Pt4Co3WMo (Cm, #8) was studied in PET-OMat-S (machine-learned potential), where its bulk modulus K equals 236 GPa.
La4Ba (I4/mmm, #139) was studied in PBEsol, where its bulk modulus K equals 21 GPa.
Al2BaS4 (P4/nbm, #125) was studied in PET-MAD-S 1.6 (machine-learned potential), where its bulk modulus K equals 35 GPa.
Within PET-OMat-S (machine-learned potential), Co2IrPtAl12 (Pm) is found to have a bulk modulus K of 98 GPa.
Within HSE06, CsAgO (I4/mmm) is found to have a bulk modulus K of 23 GPa.
In2Al3P3S3 (Pmm2) was studied in PET-MAD-S 1.6 (machine-learned potential), where its bulk modulus K equals 49 GPa.
Experimentally, InNbO4 (P2/c) has a bulk modulus of 179 GPa (powder, synchrotron X-ray diffraction under pressure). Within r2SCAN, InNbO4 (P2/c) is found to have a bulk modulus K of 182 GPa.
AuCu3V2 (Pm, #6) was studied in PET-OMat-S (machine-learned potential), where its bulk modulus K equals 147 GPa.
Within MACE-MPA-0 (machine-learned potential), NbHf3CN2 (I4mm, #107) is found to have a bulk modulus K of 237 GPa.
Within PBEsol, WPd4Au (Pmmm) is found to have a bulk modulus K of 224 GPa.
NbTa5Si4 (P4/m, #83) was studied in PET-OMAD-S (machine-learned potential), where its bulk modulus K equals 198 GPa.
Within PBEsol, Sc5GeSe2S3 (C2/m, #12) is found to have a bulk modulus K of 79 GPa.
Pt6Mg2B (Fm-3m, #225) was studied in PET-OMat-S (machine-learned potential), where its bulk modulus K equals 182 GPa.
Ga2SrTe4 (Cccm, #66) was studied in r2SCAN, where its bulk modulus K equals 26 GPa.
Within SevenNet-0 (machine-learned potential), YSc2Sb3 (I4/mmm) is found to have a bulk modulus K of 56 GPa.
Pd2Ca3 (P4/mbm, #127) was studied in PBEsol, where its bulk modulus K equals 48 GPa.
PtNb2 (I4/mcm, #140) was studied in PBEsol, where its bulk modulus K equals 228 GPa.
Within HSE06, Ga3Pd2Gd (P6/mmm, #191) is found to have a bulk modulus K of 118 GPa.
Al4Co2Rh (R-3m, #166) was studied in PBEsol, where its bulk modulus K equals 161 GPa.
Zr4Si5Ge3 (Cm, #8) was studied in PBEsol, where its bulk modulus K equals 129 GPa.
Within PET-OMat-S+D3(BJ) (machine-learned potential), GaIn2TeSe2 (P3m1, #156) is found to have a bulk modulus K of 28 GPa.
Within EAM (force field), Ag6Cu2Ti (Immm, #71) is found to have a bulk modulus K of 115 GPa.
Within PBEsol, Sr2ZnGe2OS6 (P-421m) is found to have a bulk modulus K of 49 GPa.
Within PET-MAD-S 1.6 (machine-learned potential), GaInHf4N2 (P-6m2, #187) is found to have a bulk modulus K of 137 GPa.